compound, space group, system, functional, result, experiment
Ruddlesden-Popper Sr2MoO4, -, under uniaxial strain of +2.4% in the [110] direction, PBEsol, cell parameter a 3.900 Å; unit cell dimension c 12.75 Å; theoretical density 5.743 g/cc; avg. NN distance r_NN 2.117 Å; distance from molybdenum to the closest atom in its first coordination shell 1.950 Å; distance from molybdenum to the furthest atom in its first coordination sphere 2.088 Å, "unstrained Sr2MoO4 (I4/mmm): a = 3.918, c = 12.854 Å (powder X-ray diffraction)"
LiCuFeO2, Pnma, -, PBE+U, cell parameter a 5.961 Å; b-axis length 3.052 Å; unit cell dimension c 12.02 Å, -
Ti2Cl3I3, Pm, +0.75% uniaxial strain along [010], PBE+D3(BJ), cell parameter a 6.343 Å; b-axis length 5.977 Å; unit cell dimension c 6.969 Å; theoretical density 4.087 g/cc; avg. NN distance r_NN 2.540 Å; distance from iodine to the closest atom in its first coordination shell 2.749 Å, -
"manganese(II,III) oxide (Mn3O4)", "Fdd2, orthorhombic", -, PBEsol, cell parameter a 8.125 Å; b-axis length 9.305 Å; unit cell dimension c 7.982 Å; theoretical density 5.037 g/cc; avg. NN distance r_NN 1.909 Å; distance from manganese to the closest atom in its first coordination shell 1.892 Å, "Mn3O4 (hausmannite, I41/amd): density 4.8 g/cm³"
sigma-phase Ta2Al, -, at 10 GPa, r2SCAN, cell parameter a 9.747 Å; unit cell dimension c 5.108 Å; theoretical density 13.31 g/cc; avg. NN distance r_NN 2.609 Å; distance from aluminum to the closest atom in its first coordination shell 2.629 Å; distance from aluminum to the furthest atom in its first coordination sphere 3.008 Å, "Ta2Al (Nb2Al type, P42/mnm) at ambient pressure: a = 9.828, c = 5.232 Å; Ta2Al (P42/mnm) at ambient pressure: density 12.774 g/cm³ (X-ray)"
TiPtSi, "Pnma, orthorhombic", +1.6% (001) biaxial strain, PBE, cell parameter a 6.476 Å; b-axis length 3.878 Å; unit cell dimension c 7.315 Å; theoretical density 9.801 g/cc; avg. NN distance r_NN 2.485 Å; distance from titanium to the closest atom in its first coordination shell 2.648 Å, "TiPtSi (Pnma): a = 6.336, b = 3.802, c = 7.337 Å (powder XRD, on the paper's own axes)"
Sn2Si2CGe3, "Pm, monoclinic", -, r2SCAN, cell parameter a 5.568 Å; b-axis length 3.922 Å; unit cell dimension c 7.842 Å; theoretical density 5.076 g/cc; avg. NN distance r_NN 2.225 Å; conventional-cell β 90.28 deg, -
Nb2AsP, "Cm, monoclinic", under uniaxial strain of -2% in the [001] direction, PBEsol, cell parameter a 11.97 Å; b-axis length 3.410 Å; unit cell dimension c 9.921 Å; theoretical density 7.466 g/cc; avg. NN distance r_NN 2.530 Å; distance from arsenic to the closest atom in its first coordination shell 2.573 Å, -
Ta2SiGe, Pmm2, +1.5% uniaxial strain along [010], PBEsol, cell parameter a 3.152 Å; b-axis length 4.108 Å; unit cell dimension c 4.977 Å; theoretical density 11.92 g/cc; avg. NN distance r_NN 2.684 Å; distance from tantalum to the closest atom in its first coordination shell 2.673 Å, -
NdPd2Si2, I4/mmm, -, PBEsol, cell parameter a 4.137 Å; unit cell dimension c 10.04 Å; theoretical density 7.985 g/cc; avg. NN distance r_NN 2.560 Å; distance from neodymium to the closest atom in its first coordination shell 3.155 Å; distance from neodymium to the furthest atom in its first coordination sphere 3.253 Å, "a = 4.203, c = 9.891 Å (powder, diffraction)"
Cd5SeTe4, "R3m, rhombohedral", -, PBEsol, cell parameter a 4.538 Å; unit cell dimension c 55.48 Å; theoretical density 5.797 g/cc; avg. NN distance r_NN 2.757 Å; distance from cadmium to the closest atom in its first coordination shell 2.640 Å; distance from cadmium to the furthest atom in its first coordination sphere 2.817 Å, -
CuSbF4, "Cmmm, orthorhombic", at 6 GPa, PBEsol, cell parameter a 6.745 Å; unit cell dimension c 3.694 Å; theoretical density 5.306 g/cc; avg. NN distance r_NN 2.045 Å; distance from copper to the furthest atom in its first coordination sphere 2.236 Å; relative change in volume ΔV/V_0 -7.520 %, -
tetranickel nitride (Ni4N), "P-43m, cubic", -, PBEsol, cell parameter a 3.722 Å; theoretical density 8.009 g/cc; avg. NN distance r_NN 1.735 Å; distance from nitrogen to the closest atom in its first coordination shell 1.735 Å; distance from nitrogen to the furthest atom in its first coordination sphere 1.735 Å, -
EuNi2Ge3, "I4/mmm, tetragonal", -, PBE+U, cell parameter a 4.186 Å; unit cell dimension c 24.29 Å, -
HfSi2O6, "C222, orthorhombic", at 4 GPa, PBE, cell parameter a 5.177 Å; b-axis length 9.757 Å; unit cell dimension c 5.994 Å; theoretical density 3.627 g/cc; avg. NN distance r_NN 1.659 Å, -
GaAl3Te4, "I-42m, tetragonal", -, PBEsol, cell parameter a 7.922 Å; unit cell dimension c 6.564 Å; theoretical density 5.329 g/cc; avg. NN distance r_NN 2.808 Å, -
W3Mo3Co7, "R3m, rhombohedral", -, PBEsol, cell parameter a 4.688 Å; unit cell dimension c 25.29 Å; theoretical density 12.96 g/cc; avg. NN distance r_NN 2.461 Å; distance from molybdenum to the closest atom in its first coordination shell 2.612 Å; distance from molybdenum to the furthest atom in its first coordination sphere 2.999 Å, -
GeSiN2O, "Cm, monoclinic", -, PBEsol, cell parameter a 10.20 Å; b-axis length 2.983 Å; unit cell dimension c 4.781 Å; theoretical density 3.722 g/cc; avg. NN distance r_NN 1.704 Å; conventional-cell β 117.4 deg, -
kesterite CZTS, -, -, PBEsol, cell parameter a 5.376 Å; unit cell dimension c 10.76 Å; theoretical density 4.692 g/cc; avg. NN distance r_NN 2.302 Å; distance from copper to the closest atom in its first coordination shell 2.274 Å; distance from copper to the furthest atom in its first coordination sphere 2.276 Å, "a = 5.432 Å (powder, X-ray diffraction), density 4.61 g/cm³ (tetragonal)"
cubic lithium iodide, -, at 4 GPa, r2SCAN, cell parameter a 5.734 Å; theoretical density 4.715 g/cc; avg. NN distance r_NN 2.867 Å; distance from iodine to the closest atom in its first coordination shell 2.867 Å; distance from iodine to the furthest atom in its first coordination sphere 2.867 Å; relative change in volume ΔV/V_0 -12.47 %, "LiI (Fm-3m) at ambient pressure: density 4.08 g/cm³ (298 K, Eu-activated); LiI (NaCl structure, Fm-3m) at ambient pressure: a = 6.012 Å (298 K)"
Sm3Mn4Co7B4, "Cmmm, orthorhombic", -, PBE, cell parameter a 5.150 Å; b-axis length 8.802 Å; unit cell dimension c 9.989 Å, -
Ti4GaAl3, "Cmmm, orthorhombic", -, r2SCAN, cell parameter a 5.607 Å; b-axis length 11.22 Å; unit cell dimension c 4.039 Å; theoretical density 4.470 g/cc; avg. NN distance r_NN 2.801 Å, -
WAl4, Cm, +1% biaxial strain in the (010) plane, PBE, cell parameter a 5.331 Å; b-axis length 17.73 Å; unit cell dimension c 5.295 Å; theoretical density 5.898 g/cc; avg. NN distance r_NN 2.636 Å; distance from tungsten to the closest atom in its first coordination shell 2.569 Å, unstrained WAl4 (Cm): density 6.04 g/cm³ (X-ray)
MgSnBi2, "R3m, rhombohedral", -, r2SCAN, cell parameter a 4.779 Å; unit cell dimension c 22.62 Å; theoretical density 6.248 g/cc; avg. NN distance r_NN 2.869 Å, -
NbSnS2Se2, P2/m, -2.4% biaxial strain in the (100) plane, PBE+D3(BJ), cell parameter a 5.880 Å; b-axis length 3.495 Å; unit cell dimension c 6.378 Å; theoretical density 5.495 g/cc; avg. NN distance r_NN 2.523 Å; distance from tin to the closest atom in its first coordination shell 2.583 Å, -
MgZn4S4Se, "R3m, rhombohedral", under uniaxial strain of +0.75% in the [1-100] direction, LDA, cell parameter a 3.843 Å; unit cell dimension c 47.02 Å; theoretical density 4.106 g/cc; avg. NN distance r_NN 2.321 Å; distance from zinc to the closest atom in its first coordination shell 2.296 Å; distance from zinc to the furthest atom in its first coordination sphere 2.411 Å, -
Mg2CdZnO4, "Pm, monoclinic", -, r2SCAN, cell parameter a 5.326 Å; b-axis length 3.319 Å; unit cell dimension c 5.835 Å; theoretical density 4.675 g/cc; avg. NN distance r_NN 1.994 Å; conventional-cell β 90.41 deg, -
MoVS3Se, "P3m1, trigonal", under uniaxial strain of +0.75% in the [1-100] direction, PBE+D3(BJ), cell parameter a 3.193 Å; unit cell dimension c 12.04 Å; theoretical density 5.054 g/cc; avg. NN distance r_NN 2.392 Å; distance from selenium to the closest atom in its first coordination shell 2.482 Å; distance from selenium to the furthest atom in its first coordination sphere 2.487 Å, -
As, Pm-3m, -, PBE, cell parameter a 2.731 Å; theoretical density 6.109 g/cc; avg. NN distance r_NN 2.731 Å, "As (grey, R-3m): density 5.78 g/cm³ (293 K)"
HfTi2MoN4, P3m1, -, PBE, cell parameter a 2.973 Å; unit cell dimension c 10.73 Å; theoretical density 8.614 g/cc; avg. NN distance r_NN 2.151 Å; distance from nitrogen to the closest atom in its first coordination shell 2.114 Å; distance from nitrogen to the furthest atom in its first coordination sphere 2.296 Å, -
Ga3AlP2As2, "Pm, monoclinic", -0.8% (001) biaxial strain, PBE, cell parameter a 5.568 Å; b-axis length 3.944 Å; unit cell dimension c 7.995 Å; theoretical density 4.236 g/cc; avg. NN distance r_NN 2.398 Å; distance from phosphorus to the closest atom in its first coordination shell 2.377 Å, -
lanarkite-type dilead molybdate, -, under uniaxial strain of +1% in the [100] direction, PBEsol, cell parameter a 14.27 Å; b-axis length 5.757 Å; unit cell dimension c 7.303 Å; theoretical density 7.121 g/cc; avg. NN distance r_NN 1.970 Å; distance from oxygen to the closest atom in its first coordination shell 1.766 Å, "Pb2MoO5 (C2/m): a = 14.222, b = 5.785, c = 7.326 Å (single crystal, single-crystal X-ray diffraction, on the paper's own axes); unstrained Pb2MoO5 (C2/m): density 7.1 g/cm³ (single crystal)"